Crystal	Space group	Case	expt.	Theory	Remark	Result
Sn₂Al₄Ca₃	P31m	neutral Al vacancy (9-fold site), 54-atom simulation cell, with respect to the elemental phases	-	DFT (PBEsol)	-	formation energy 1.0 eV
GaInN₂	P-4m2	C atom occupying a N lattice site (next to 4 In), 1 of 16 replaced	In0.5Ga0.5N (alloy, wurtzite, P63mc): band gap 1.75 eV (film, 295 K, optical absorption)	r2SCAN+D4+SOC	-	calculated max. energy gap near EF 0.486 eV; calculated highest occupied to lowest unoccupied eigenvalue gap 0.000 eV
AgSrO₂	C2/m	Au atom occupying an Ag lattice site (10-fold site), 1 of 6 replaced	-	BLYP	doubtful: it includes the strain energy of another functional's geometry	energy of substitution 0.0 eV
Ti₂NbSi₃C₆	P3m1	-	-	AM05	-	electronic density of states near the Fermi level (within about 0.4 eV) 0.255 states/eV per atom
(010) BiSrO₂Br surface	P2₁/m	d_slab = 10.6 Å	-	r2SCAN+rVV10	-	electron affinity χ 1.9 eV
Sc4As3Te	Cmmm	S substituting for Te, 1 in 4	-	HSE06 hybrid DFT	-	electronic density of states near the Fermi level (within about 0.4 eV) 0.224 states/eV per atom
PbTi₂Ba₃O₉	Amm2	neutral Ba vacancy (site 2 of 2), simulation box of 30 atoms	-	r2SCAN+rVV10	-	net spin magnetization integrated over the cell 1.972 μB; maximum local spin moment 0.410 μB
(010) AuLiP₂ surface	C2/m	d_slab = 8.0 Å	-	DFT (PBEsol)	-	calculated electronic band gap 0.0 eV
Fe2Rh8PtAuGa4	I4/mmm	-	-	DFT (PBEsol)	-	net magnetic moment μ 0.5 μB per atom
(100) IrThSi₃ surface	I4mm	d_slab = 4.2 Å	-	r2SCAN+D3(BJ)-ATM+SOC	-	E_surf 1.6 J/m²
Ti₄HfC₅	I4/m	neutral C vacancy (next to 1 Hf and 5 Ti), 40-atom simulation cell, with respect to the elemental phases	-	HSE06 hybrid DFT	doubtful: it includes the strain energy of another functional's geometry	formation energy 0.6 eV
SrHI (strontium hydride iodide)	P4/nmm	atomically thin sheet, layer count 1	-	DFT-LDA	-	electron affinity χ 2.9 eV
Ga₅NP₃As	R3m	-	-	PET-OMAD-S+D3(BJ) (machine-learned potential)	without LO-TO splitting	maximum zone-center phonon frequency (no LO-TO splitting) 583 cm-1
Eu3B2O6	R-3c	Si substituting for B, 1 in 8	-	DFT (PBEsol)	-	lattice parameter along the a axis 8.953 angstrom; unit-cell edge length c 12.11 angstrom; mean dopant–neighbour distance over the 3 closest atoms 1.688 angstrom; lattice volume change on a per-atom basis -0.939 %
Cu₈Ni₄Y	C2/m	neutral Cu vacancy (10-fold site), simulation box of 26 atoms	-	DFT (PBEsol)	-	electronic density of states near the Fermi level (within about 0.4 eV) 0.659 states/eV per atom
Mo₅Ge₃	C2/c	-	-	DFT (PBEsol)	-	electronic density of states near the Fermi level (within about 0.4 eV) 0.691 states/eV per atom
(100) GaZnCuIr surface	I-4m2	d_slab = 3.8 Å	-	HSE12	doubtful: it includes the strain energy of another functional's geometry	E_surf 1.3 J/m²
Ga2Ti2O7	P21/c	(010) surface, 14.7 Å film	-	HSE06 hybrid DFT	-	electron affinity χ 3.5 eV
(010) TaTi₅N₆ surface	C2/m	d_slab = 4.5 Å	-	r2SCAN meta-GGA	-	E_surf 2.9 J/m²
Ti₂CaO₄	Cmcm	Fe atom occupying a Ti lattice site, 1 of 12 replaced	-	r2SCAN+rVV10	-	energy of substitution 3.0 eV
Sr9In3O2	P-3	Ga substituting for In (site 1 of 2), 1 in 9	-	WC	doubtful: it includes the strain energy of another functional's geometry	energy of substitution 0.4 eV
Ni₂CoTe₂	Ibam	-	-	HISS	-	calculated electronic band gap 0.0 eV
CoNi2Si6	C2/m	-	-	vdW-DF	doubtful: the k-mesh, or the interpolation on it, may be too coarse	electronic density of states near the Fermi level (within about 0.4 eV) 0.185 states/eV per atom
Hg₄CdSe₃Te₂	Cm	-	-	r2SCAN meta-GGA	-	lattice parameter along the a axis 14.89 angstrom; lattice constant b 4.500 angstrom; unit-cell edge length c 10.97 angstrom